Calculated properties

Task: estimate the DFT (PBEsol) result for a (1 0 0)-oriented surface of ScGeO (P4/nmm, tetragonal) (film 7.4 angstroms in thickness).
Answer: surface energy per unit area 1.19 J/m^2

Q: What does WC give for Pb substituting for Ba (6-fold site) in Ba3MoO6 (C2/m) (1 in 12) (remark: doubtful: it includes the strain energy of another functional's geometry)?
A: The energy of substitution is 3.57 eV.

Q: What does HSE06 hybrid DFT give for PdPt3O2Cl4 (C2/m, monoclinic)?
A: The atomic volume is 20.7 Å3/atom.

Task: estimate the DFT-LDA result for arsenic replacing selenium (site 2 of 2) in Mg2SeTe (Cm, monoclinic) (1 of 12 replaced).
Answer: net magnetic moment of the simulation cell (spin only) 1 μ_B and maximum site-projected spin moment 0.529 μ_B

Q: What does PBEsol+D3(BJ) give for a (0 1 0)-oriented surface of Cs2TlSb (Imm2, orthorhombic) (film 9.4 angstroms in thickness)?
A: The ionization potential (IP) is 2.10 eV.

Task: estimate the DFT (PBEsol) result for Hf2IrCo2 (P4/mbm, tetragonal).
Answer: ΔHf -0.51 eV atom⁻¹

Task: estimate the DFT (PBEsol) result for a (11-20) film of GdCuO2 (about 7 Å thick (on the ordered crystal's own axes), with La for the outermost Gd).
Answer: magnetization M 0.88 Bohr magnetons per atom

Q: What does HSE06 hybrid DFT give for a (1 1 0)-oriented surface of CdSn4Te5 (I4, tetragonal) (film 13.9 angstroms in thickness)?
A: The ionization potential (IP) is 4.44 eV.

Q: What does PET-OMAD-S (machine-learned potential) give for Ta3Mo3CN5 (P2, monoclinic)?
A: The atomic volume is 10.3 Å3/atom.

Task: estimate the MS-B86bl result for a neutral sulfur monovacancy (site 2 of 8) in VW2TaS8 (P3m1, trigonal) (cell size N_atoms = 36) (remark: doubtful).
Answer: net magnetic moment of the simulation cell (spin only) 1.923 μ_B

Task: estimate the HSE06 hybrid DFT result for neutral antisite gallium on the indium sublattice (site 1 of 3) in In3Ga4As7 (P1, triclinic) (cell size N_atoms = 28).
Answer: calculated widest gap in the density of states around EF 0.719 eV and calculated occupied-unoccupied gap 0.719 eV

Task: estimate the DFT (PBEsol) result for LiLa2AuO2Se2 (P-4m2, tetragonal).
Answer: atomic volume 18.6 Å3/atom

Task: estimate the DFT (PBEsol) result for neutral antisite copper on the zinc sublattice in Ti6CuZn (P4/mmm, tetragonal) (cell size N_atoms = 32).
Answer: DOS within ~0.4 eV of EF 1.381 states/eV per atom

Q: What does vdW-DF3-opt2 give for a neutral silver monovacancy (next to 6 Ag, 4 Au and 2 Pt) in PtAuAg2 (Pmm2, orthorhombic) (relative to the pure elements, supercell of 32 atoms) (remark: doubtful: it includes the strain energy of another functional's geometry)?
A: The formation energy E_f is 1.09 eV.

Q: What does HSE06 hybrid DFT give for bismuth replacing silicon in wurtz-stannite Cu2MnSiSe4 (1 of 4 replaced)?
A: The calculated widest gap in the density of states around EF is 1.166 eV, the calculated occupied-unoccupied gap is 0.396 eV, the net magnetic moment of the simulation cell (spin only) is 19 μ_B and the maximum site-projected spin moment is 4.501 μ_B.

Q: What does DFT (PBEsol) give for a neutral nitrogen monovacancy (next to 6 Ti) in HfTi3C2N2 (P4/mmm, tetragonal) (cell size N_atoms = 32)?
A: The DOS within ~0.4 eV of EF is 0.279 states/eV per atom.

As measured, ScNbO4 (monoclinic wolframite-type, P2/c) has a band gap of 4.8 eV (powder, UV-vis diffuse reflectance).
Q: What does HISS+SOC give for scandium niobate (C2/m, monoclinic)?
A: The calculated minimum direct band gap is 6.205 eV and the reciprocal of the direction-averaged inverse hole effective mass is 5.475 m₀.

Experiment gives TiO2 (Pbcn) a band gap of 3.18 eV (powder, nanostructure, valence-loss EELS and UV-VIS diffuse reflectance).
Q: What does DFT (PBEsol) give for Ce substituting for Ti in TiO2-II (Pbcn) (1 in 8)?
A: The calculated widest gap in the density of states around EF is 2.115 eV and the calculated occupied-unoccupied gap is 2.115 eV.

Task: estimate the r²SCAN+SOC result for gold replacing copper in Nb3Mo3CuAl (R3, rhombohedral) (1 of 4 replaced).
Answer: DOS within ~0.4 eV of EF 1.005 states/eV per atom

Task: estimate the rev-vdW-DF2 result for HfMoZr4N6 (Pm, monoclinic) (remark: doubtful: the average over energy may be far from the value at the Fermi level itself, and can even change the other way).
Answer: DOS within ~0.4 eV of EF 0.334 states/eV per atom

Q: What does DFT (PBEsol) give for the (100) surface of Sc2Pd2Sn (P4/mbm) (11.2 Å film)?
A: The surface energy per unit area is 1.53 J/m^2.

Task: estimate the HSE03 result for a neutral tantalum monovacancy in TaNbO5 (Pm, monoclinic) (cell size N_atoms = 28) (remark: doubtful).
Answer: calculated widest gap in the density of states around EF 0.953 eV

Task: estimate the AM05 result for antimony replacing palladium in MoSi2-type Ti2Pd (I4/mmm, tetragonal) (1 of 9 replaced) (remark: doubtful: it includes the strain energy of another functional's geometry).
Answer: energy of substitution 0.58 eV

Task: estimate the HSE06 hybrid DFT result for zirconium replacing titanium in Rb2Cu2TiS4 (P42/mcm, tetragonal) (1 of 4 replaced).
Answer: energy of substitution -0.03 eV